How well do first-principles methods describe KAsF6 (R-3)?

### Lattice constant a
| source | value | notes |
|---|---|---|
| expt. | 7.39 Å | single crystal, single-crystal XRD |
| expt. | 7.348 Å | 291 K, diffraction |
| r2SCAN | 7.304 Å | calculated |
| PBEsol | 7.401 Å | calculated |

### Highest zone-center phonon (calculated without LO-TO splitting)
| source | value | notes |
|---|---|---|
| expt. | 703 cm⁻¹ | powder, infrared absorption |
| PBEsol | 655.5 cm⁻¹ | calculated |
| r2SCAN+rVV10 | 682 cm⁻¹ | calculated |
| r2SCAN | 678 cm⁻¹ | calculated |

### Volume
| source | value | notes |
|---|---|---|
| expt. | 14.17 Å³/atom | 291 K, diffraction |
| r2SCAN+rVV10 | 13.19 Å³/atom | calculated |
| optB88-vdW | 13.64 Å³/atom | calculated |
| LAK | 12.96 Å³/atom | calculated |
| PET-OMat-S (machine-learned potential) | 15.32 Å³/atom | calculated |
| LDA | 12.3 Å³/atom | calculated |
| SevenNet-0 (machine-learned potential) | 15.24 Å³/atom | calculated |
| MS-B86bl | 16.84 Å³/atom | calculated |
| PET-MAD-S 1.6+D3(BJ) (machine-learned potential) | 13.38 Å³/atom | calculated |
| PBEsol | 14.34 Å³/atom | calculated |
| PET-MAD-S 1.6 (machine-learned potential) | 13.71 Å³/atom | calculated |
| r2SCAN | 13.8 Å³/atom | calculated |